First-principles data

| compound | symmetry | system | measured | method | remark | result |
|---|---|---|---|---|---|---|
| RbNa2Bi | Pmmn | (010) surface, 10.8 Å film | - | vdW-DF | doubtful: it includes the strain energy of another functional's geometry | surface energy 0.35 J/m2 |
| Sn$_2$GeSi$_3$N$_8$ | Cm | S replacing N (site 1 of 6), site fraction 1/16 | - | WC | doubtful: it includes the strain energy of another functional's geometry | substitution energy 2.13 eV |
| MgS | Pmmn | Au replacing Mg (site 2 of 2), site fraction 1/24 | - | r²SCAN | - | substitution energy 4.36 eV |
| ordered Zr$_2$Ga$_{0.5}$Al$_{0.5}$ | P4/mcc | Sn replacing Ga, site fraction 1/4 | - | r²SCAN | - | density of states within about 0.4 eV of the Fermi level 0.972 states/eV per atom |
| Zr$_3$Rh$_2$PdAl$_3$ | P-62m | - | - | MACE-MPA-0 (machine-learned potential) | - | shear modulus (Hill average) 37.48 GPa; Young's modulus (Hill average) 103.6 GPa; elastic constant C11 202.7 GPa; elastic constant C12 105.0 GPa; elastic constant C13 140.1 GPa; elastic constant C33 147.4 GPa |
| Ti$_3$Nb$_2$Ge$_3$ | P6$_3$/mcm | neutral missing Ge atom, 32-atom simulation cell, with respect to the elemental phases | - | r²SCAN | - | formation energy 3.78 eV |
| RbK3Au2Sb2 | No. 6 | V_Sb× (10-fold site), pure-element reservoirs, 32-atom supercell | - | GGA-PBEsol | doubtful | formation energy 2.50 eV |
| BaSe$_2$O$_5$ | C2/c | neutral Cu interstitial, 32-atom simulation cell, with respect to the elemental phases | - | rVV10 | - | formation energy 1.42 eV |
| Pb$_4$GeTe$_5$(11-20) surface | R-3m | 6.7 Å slab | - | GGA-PBEsol | - | calculated band gap 0.00 eV |
| Ca$_6$ZnAl | C2/m | neutral native Zn interstitial, 32-atom simulation cell, with respect to the elemental phases | - | r²SCAN | - | formation energy 0.09 eV |
| BaSrGe$_3$(001) surface | Cmcm | 10.5 Å slab | - | HISS | - | density of states within about 0.2 eV of the Fermi level 0.321 states/eV per atom |
| MgPt$_5$Al$_2$(100) surface | I4/mmm | 8.0 Å slab | - | HSE | doubtful: it includes the strain energy of another functional's geometry | surface energy 1.76 J/m2 |
| Eu$_2$O$_2$S(10-11) surface | P-3m1 | 11.9 Å slab | - | GGA-PBEsol | - | net magnetic moment 2.40 μB/atom |
| Ca$_2$Ir$_4$InGe$_3$ | P-4m2 | - | - | r²SCAN | - | formation energy -0.62 eV/atom |
| Ni$_3$C | R-3c | O replacing C, site fraction 1/8 | - | LDA | - | density of states within about 0.4 eV of the Fermi level 0.678 states/eV per atom |
| LaGa$_3$ | P6$_3$/mmc | - | - | vdW-DF3-opt2 | - | density of states within about 0.4 eV of the Fermi level 0.319 states/eV per atom |
| In$_2$Ga$_2$As$_3$Sb(010) surface | Cm | 6.3 Å slab | - | HSEsol | - | ionization energy 5.33 eV |
| MgNiN | P4/mmm | - | - | r²SCAN | without LO-TO splitting | highest zone-center phonon frequency 844 cm-1 |
| Al$_2$CO | I-42d | - | - | GGA-PBEsol | - | volume 11.2 Å³/atom |
| Cd8SSeTe6 | No. 8 | V_Cd× (site 2 of 8), pure-element reservoirs, 32-atom supercell | - | HSE | doubtful: it includes the strain energy of another functional's geometry | formation energy 3.80 eV |
| Sc$_4$AsSe$_4$(001) surface | I4/m | 8.1 Å slab | - | GGA-PBEsol | - | surface energy 0.46 J/m2 |
| NbVMo3 | Cmcm | (110) surface, 8.5 Å film | - | GGA-PBEsol | - | density of states within about 0.2 eV of the Fermi level 0.793 states/eV per atom |
| rock-salt ZrN | Fm-3m | - | - | v2-sregTM | - | reflectance at 589 nm 93.69 %; refractive index at 589 nm 0.176; extinction coefficient at 589 nm 3.125; refractive index at 193 nm 2.558; extinction coefficient at 193 nm 1.645 |
| Hf$_5$Zn | Cmmm | Mo replacing Hf (site 1 of 3), site fraction 1/30 | - | r²SCAN+D3(BJ)-ATM | - | density of states within about 0.4 eV of the Fermi level 0.920 states/eV per atom |
| Ca$_2$Ag(100) surface | I4/mcm | 14.8 Å slab | - | HSE | - | work function 2.60 eV |
| Ba2Pt4InSn | P-3m1 | (10-10) surface, 12.0 Å film | - | r²SCAN | - | mean distance to the nearest neighbour 2.800 Å; distance between the film's outermost nuclei 10.37 Å; shortest distance between two atoms 2.616 Å |
| Sn8GeSi7 | P-4 | neutral Si interstitial, 32-atom cell | - | GW (G0W0@HSE06) | doubtful | calculated widest gap near the Fermi level 0.266 eV; calculated gap between filled and empty levels 0.266 eV |
| HfS$_3$ | P2$_1$/m | Te replacing Hf, 25% Te-doped | undoped HfS3 (P21/m): band gap = 1.95 eV | DD-r²SCANH+SOC | doubtful: the cells may differ in a second way, such as a distortion that only some of them made, so their differences needn't come from the stated change | calculated widest gap near the Fermi level 1.999 eV; calculated gap between filled and empty levels 1.999 eV |
| Cr$_3$Se$_4$ | P-1 | vanadium replacing Cr (site 1 of 2), site fraction 1/12 | - | PBEsol+DMFT | - | largest lasting moment of a d shell in the paramagnet 3.850 μB; largest instantaneous moment of a d shell 4.000 μB |
| Mo6GaSi | Pm-3 | In substituting for Si, 1 in 4 | - | r²SCAN | - | lattice constant a 4.938 Å; mean distance from the doped site to its 12 nearest neighbours 2.824 Å; change in volume per atom 1.647 % |
| tetragonal YC$_2$ | I4/mmm | Mo replacing Y, site fraction 1/16 | - | r²SCAN | - | substitution energy 4.11 eV |
| MgIn$_6$Sn$_2$(11-20) surface | P-3m1 | 7.8 Å slab | - | r²SCAN | - | surface energy 0.35 J/m2 |